Within DFT-PBEsol, the (11-20) surface of NiAuCu2In2 (P3m1) (6.6 Å film) is found to have a surface energy γ of 1.07 J/m^2. Within r²SCAN+D3(BJ), Mo4SSe4Te3 (P3m1) is found to have a lattice parameter along the a axis of 3.369 angstrom and a unit cell dimension c of 26.69 angstrom. Experiment gives bulk BaSi2 (phase not stated) a band gap of 1.3 eV (indirect, approximate). Within DFT (LDA), the (11-20) surface of trigonal BaSi2 (P-3m1) (8.1 Å film) is found to have a calculated VBM–CBM gap of 0.00 eV. Within DFT-PBEsol, a neutral Ru vacancy (next to 5 Pt and 7 Ru) in Ru3Pt5 (C2/m) (24-atom cell) is found to have a density of electronic states g(E) within roughly 0.4 eV on either side of the Fermi level of 1.124 states/eV per atom. LuYO3 (P3m1, No. 156) was studied in DFT-PBE, where its lattice parameter along the a axis equals 3.618 angstrom, its unit cell dimension c equals 5.834 angstrom, its crystal density equals 7.833 g/cm³, its average nearest-neighbor distance equals 2.246 angstrom and its shortest nearest-neighbor distance equals 2.153 angstrom. Within revPBE, a Li_i[0] center in lithium peroxide (P-62m, No. 189) (36-atom simulation cell) is found to have a total spin moment per cell of 0.999 μB and a maximum atom-resolved spin moment of 0.181 μB. A V_Zr[0] center (site 1 of 2) in a sheet of HfZr2TaS8 (24-atom simulation cell) was studied in DFT-PBE, where its workfunction equals 6.63 eV. A Mg_Ag center in ScAgO2 (P63/mmc, No. 194) (25% Mg doping) was studied in DFT-PBE, where its lattice parameter along the a axis equals 3.239 angstrom, its unit cell dimension c equals 12.38 angstrom, its average distance from the dopant site to its 2 nearest neighbors equals 1.992 angstrom and its atomic volume change ΔΩ/Ω0 equals -0.363 %. As measured, undoped GaS (beta, hexagonal layered, P63/mmc) has a band gap of 2.62 eV (single crystal, 10 K, optical transmission). Within DFT (LDA), a Cd_Ga center in β-gallium(II) sulfide (25% Cd doping) is found to have a calculated widest gap in the density of states around EF of 0.685 eV and a calculated energy of the lowest unoccupied state relative to the highest occupied state of 0.000 eV. Within DFT-PBEsol, TaTiGeSi3 (C2, No. 5) (remark: doubtful: it includes the strain energy of another functional's geometry) is found to have a mixing energy relative to Ti2GeSi3 and Ta2GeSi3 in the C2 structure of -17.13 meV/atom. WTeMoO9 (P3m1, No. 156) was studied in DFT-PBEsol, where its volume equals 13.6 Å3/atom. The (11-20) surface of Mo2N (R-3m) (7.2 Å film) was studied in RPBE, where its density of electronic states g(E) within roughly 0.2 eV on either side of the Fermi level equals 0.858 states/eV per atom. Within DFT-r2SCAN, a S_As center in SrCu4As2 (R-3m, No. 166) (1/8 substitution) is found to have a lattice parameter along the a axis of 4.138 angstrom, a unit cell dimension c of 23.70 angstrom, an average distance from the dopant site to its 4 nearest neighbors of 2.419 angstrom and an atomic volume change ΔΩ/Ω0 of -0.609 %. Within MS2, a (001) thin film of silica (roughly 9 Å in thickness, outermost O sites occupied by Se) is found to have a VBM depth below vacuum of 6.72 eV. CdZnSe2 (Pmc21) was studied in DFT (LDA), where its volume equals 24.5 Å3/atom. α-zirconium monosilicide (001) (film 5.3 angstroms in thickness) was studied in DFT-PBEsol, where its density of electronic states g(E) within roughly 0.2 eV on either side of the Fermi level equals 1.018 states/eV per atom. Within DFT-r2SCAN, a neutral Ni-on-As antisite in SrNi2As2 (I4/mmm) (under +3% of biaxial strain in the (001) plane (on the ordered crystal's own axes), 25-atom cell) is found to have a density of electronic states g(E) within roughly 0.4 eV on either side of the Fermi level of 0.628 states/eV per atom. ordered Mg0.5Cd0.5Te (11-20) (P3m1, No. 156) (film 4.6 angstroms in thickness) was studied in DFT-PBEsol, where its electron affinity equals 3.20 eV. Within DFT-r2SCAN, Ru3Sb (111) (Pm-3m, No. 221) (film 4.5 angstroms in thickness) (remark: doubtful: it includes the strain energy of another functional's geometry) is found to have a surface energy γ of 1.14 J/m^2. Within DFT-PBEsol, the (11-20) surface of BeGeAs2 (P3m1) (9.5 Å film) is found to have a surface energy γ of 0.75 J/m^2. Within revPBE, ordered ZnSe0.25S0.75 (P-43m, No. 215) is found to have a volume of 21.5 Å3/atom. Cd substituting for Al in SrAlSi (P-6m2) (1 in 8) was studied in DFT (LDA), where its density of electronic states g(E) within roughly 0.4 eV on either side of the Fermi level equals 0.390 states/eV per atom. Zn4TeSe2O (P-42m, No. 111) was studied in DFT-PBE, where its bulk modulus equals 62 GPa. Within PET-OMAD-S (machine-learned potential), a nanosheet of 1T-TiSSe (1-layer-thick film) (remark: doubtful: it includes the strain energy of another functional's geometry) is found to have an enthalpy of formation of -1.24 eV/atom. ordered AlP0.2As0.8 (100) (Imm2, No. 44) (film 8.0 angstroms in thickness) was studied in DFT-r2SCAN, where its electron affinity equals 4.21 eV. Measurements on Ga2O3 (C2/m) find a volume of 10.44 Å³/atom (273 K, diffraction). monoclinic gallium oxide was studied in SevenNet-0 (machine-learned potential), where its volume equals 11.0 Å3/atom. Within DFT-r2SCAN, the (0001) surface of hcp La (P63/mmc) (11.9 Å film) is found to have a density of electronic states g(E) within roughly 0.2 eV on either side of the Fermi level of 1.765 states/eV per atom. ordered W0.5Mo0.5Si2 (100) (Cmmm, No. 65) (film 6.7 angstroms in thickness) was studied in DFT-PBEsol, where its workfunction equals 4.33 eV. CoCuAl (110) (F-43m, No. 216) (film 5.9 angstroms in thickness) was studied in DFT-PBE (remark: doubtful), where its surface energy γ equals 1.19 J/m^2. In the lab, In (tetragonal, I4/mmm) shows a work function of 4.12 eV. The (101) surface of In (I4/mmm) (10.8 Å film) was studied in DFT-PBEsol, where its workfunction equals 3.81 eV. ordered Mg0.375Cd0.625S (Pm, No. 6) was studied in PET-OMAD-S+D3(BJ) (machine-learned potential), where its volume equals 23.2 Å3/atom. Within DFT-PBEsol, Sc2Al (P63/mmc) is found to have an enthalpy of formation of -0.35 eV/atom.